Task: estimate the MVS result for tetragonal Ti<sub>3</sub>Ru<sub>2</sub>Cu (I4/mmm, tetragonal) (I4/mmm ordered phase, 67% dissimilar pairs).
Answer: DOS within ~0.4 eV of E<sub>F</sub> 0.663 states/eV per atom

Q: What does r2SCAN+rVV10 give for hexagonal WTiS<sub>2</sub>Se<sub>2</sub> (P-6m2, hexagonal) (remark: doubtful: the average over energy may be far from the value at the Fermi level itself, and can even change the other way)?
A: The DOS within ~0.2 eV of E<sub>F</sub> is 0.422 states/eV per atom.

Task: estimate the vdW-DF3-opt2 result for orthorhombic Nb<sub>11</sub>Ta (Cmmm, orthorhombic).
Answer: DOS within ~0.4 eV of E<sub>F</sub> 1.410 states/eV per atom

Q: What does GGA-PBEsol give for KZn4As3 (#123)?
A: The atomic volume is 21 Å³ per atom.

Q: What does MACE-MPA-0 (machine-learned potential) give for monoclinic Zr<sub>3</sub>TiCo<sub>4</sub>Ge<sub>4</sub> (Pm, monoclinic) (+0.8% uniaxial deformation along [100])?
A: The atomic volume is 15 Å³ per atom.

Task: estimate the BEEF-vdW result for tetragonal Ta<sub>3</sub>Cr<sub>2</sub> (I4/mmm, tetragonal) (+1.2% equibiaxial strain in (001)).
Answer: DOS within ~0.2 eV of E<sub>F</sub> 1.221 states/eV per atom, E<sub>strained</sub> − E<sub>unstrained</sub> 4.413 meV/atom and direction-averaged in-plane stress σ<sub>ip</sub> (positive for tension) 3.920 GPa

Q: What does PET-OMat-S (machine-learned potential) give for Hf2In2C (R-3m) (-1.5% biaxial strain in the (0001) plane)?
A: The E<sub>strained</sub> − E<sub>unstrained</sub> is 6.609 meV/atom and the direction-averaged in-plane stress σ<sub>ip</sub> (positive for tension) is -3.685 GPa.

Task: estimate the r²SCAN result for Fe5CoRh2 (I4/mmm) (-2.25% biaxial strain in the (001) plane).
Answer: magnetic moment per atom 2.3 μB/atom

Q: What does HSE06 give for tetragonal Mg<sub>2</sub>HfZrRh<sub>2</sub>Ga<sub>2</sub> (P-4m2, tetragonal) (P-4m2 ordered phase, 67% dissimilar pairs)?
A: The theoretical E<sub>gap</sub> is 0.0 eV.

Q: What does optB88-vdW give for Ir2AgCu3Al2 (R3m) (+1% biaxial strain in the (0001) plane)?
A: The DOS within ~0.2 eV of E<sub>F</sub> is 0.428 states/eV per atom.

Q: What does r²SCAN give for orthorhombic CuZnGa<sub>2</sub> (Cmcm, orthorhombic) (-2% equibiaxial strain in (010))?
A: The lattice parameter a is 3.743 Å, the b lattice parameter is 8.745 Å, the cell parameter along the c axis is 7.285 Å, the D<sub>calc</sub> is 7.474 g cm⁻³, the mean nearest-neighbor separation is 2.479 Å and the min. Cu–1NN distance is 2.478 Å.

Task: estimate the MACE-MPA-0 (machine-learned potential) result for rhombohedral Re<sub>3</sub>HfS<sub>4</sub>Te<sub>4</sub> (R3m, rhombohedral).
Answer: G<sub>Hill</sub> 24.88 GPa, E<sub>VRH</sub> 65.57 GPa, stiffness matrix element C11 114.3 GPa, stiffness matrix element C12 49.00 GPa, stiffness matrix element C13 35.91 GPa and stiffness matrix element C33 81.63 GPa

Task: estimate the MACE-MPA-0 (machine-learned potential) result for tetragonal LiAgCrO<sub>4</sub> (I-4, tetragonal) (lattice fixed to that of LiAgMoO<sub>4</sub>).
Answer: stiffness matrix element C44 15.94 GPa, Voigt-Reuss-Hill Poisson ratio ν<sub>VRH</sub> 0.277, longitudinal acoustic velocity (polycrystalline average) 3.377 km/s, transverse wave speed c<sub>T</sub> in a polycrystalline solid 1.874 km/s and Debye temperature Θ<sub>D</sub> from the average sound velocity 242.1 K

Q: What does LDA give for trigonal InSnCrF<sub>6</sub> (P3, trigonal) (remark: doubtful: it includes the strain energy of another functional's geometry)?
A: The E<sub>form</sub> is -2.4 eV per atom.

Q: What does PET-OMat-S (machine-learned potential) give for orthorhombic Mn<sub>3</sub>Cu<sub>2</sub>Ag<sub>3</sub> (Immm, orthorhombic)?
A: The incompressibility is 100 GPa.

Q: What does r²SCAN give for orthorhombic V<sub>2</sub>FeC<sub>2</sub> (Cmc2<sub>1</sub>, orthorhombic)?
A: The E<sub>form</sub> is -0.3 eV per atom.

Task: estimate the GGA-PBEsol result for WMoO6 (Cmmm).
Answer: E<sub>form</sub> -2.1 eV per atom

Q: What does r²SCAN give for tetragonal HfZrN<sub>2</sub>O (I4mm, tetragonal) (remark: doubtful)?
A: The m<sub>e</sub>* is 0.36 m₀.

Q: What does PET-MAD-S 1.6 (machine-learned potential) give for orthorhombic Ti<sub>3</sub>MoAl<sub>2</sub> (Cmmm, orthorhombic) (-3% equibiaxial strain in (100))?
A: The atomic volume is 15 Å³ per atom.

Q: What does MACE-MPA-0 (machine-learned potential) give for rhombohedral WCo<sub>3</sub> (R-3m, rhombohedral)?
A: The atomic volume is 12 Å³ per atom.
Experimentally, WCo3 (P63/mmc) has a volume of 11.69 Å³/atom (diffraction).

Task: estimate the r2SCAN-L result for Sr3V2O8 (R-3m) (-1.5% biaxial strain in the (0001) plane).
Answer: m<sub>e</sub>* 2.21 m₀

Task: estimate the GGA-PBEsol result for AuCu (Pm-3m) (-2.4% biaxial strain in the (001) plane) (remark: doubtful: the k-mesh, or the interpolation on it, may be too coarse).
Answer: E<sub>strained</sub> − E<sub>unstrained</sub> -3.838 meV/atom

Task: estimate the r²SCAN result for orthorhombic InB<sub>4</sub>P<sub>4</sub>Sb (Imm2, orthorhombic).
Answer: D<sub>calc</sub> 4.417 g cm⁻³, mean nearest-neighbor separation 2.084 Å, lattice parameter a 3.438 Å, b lattice parameter 3.446 Å, cell parameter along the c axis 25.61 Å and average distance from the In site to its 4 nearest neighbors 2.477 Å

Task: estimate the r2SCAN-L result for cubic Sc<sub>2</sub>Pd<sub>6</sub>B (Fm-3m, cubic).
Answer: DOS within ~0.2 eV of E<sub>F</sub> 0.708 states/eV per atom

Task: estimate the MACE-MPA-0 (machine-learned potential) result for PtPd5As (P4/mmm) (-0.75% biaxial strain in the (001) plane).
Answer: E<sub>strained</sub> − E<sub>unstrained</sub> 1.010 meV/atom and direction-averaged in-plane stress σ<sub>ip</sub> (positive for tension) -1.367 GPa

Q: What does GGA-PBEsol give for AuNi4In (P-6m2)?
A: The DOS within ~0.2 eV of E<sub>F</sub> is 1.007 states/eV per atom.

Q: What does PET-OMAD-S (machine-learned potential) give for InGaAl5N7 (R3m) (remark: without LO-TO splitting)?
A: The highest optical phonon frequency at Γ is 825 1/cm.

Q: What does SevenNet-l3i5 (machine-learned potential) give for tetragonal RhCo<sub>4</sub>Ga<sub>5</sub> (P4/mmm, tetragonal)?
A: The atomic volume is 12 Å³ per atom.

Q: What does r²SCAN give for Ag3Au3In2 (C2) (remark: doubtful)?
A: The DOS within ~0.4 eV of E<sub>F</sub> is 0.307 states/eV per atom.

Q: What does r²SCAN give for orthorhombic BaCaMg<sub>4</sub>P<sub>4</sub> (Cmme, orthorhombic)?
A: The atomic volume is 23 Å³ per atom.

Q: What does GFN1-xTB (tight binding) give for monoclinic B<sub>4</sub>NP<sub>2</sub>As (Pm, monoclinic)?
A: The minimum optical phonon frequency ω<sub>min</sub> at the Γ point (imaginary modes negative) is 170.4 1/cm.

Task: estimate the HLE17 result for rhombohedral Sr<sub>3</sub>Cr<sub>2</sub>S<sub>8</sub> (R-3m, rhombohedral).
Answer: DOS within ~0.4 eV of E<sub>F</sub> 0.395 states/eV per atom, near-E<sub>F</sub> spin polarization 93.14 % and maximum atom-resolved spin moment 1.956 μB